NaBe4SbO7 (P63mc): calculated and measured properties

Volume. Calculations give 8.6 Å³/atom with a learned potential, on a structure that the potential relaxed and DFT didn't, by a learned potential, on a structure that it relaxed and DFT didn't. Experiment gives 8.89 Å³/atom (diffraction).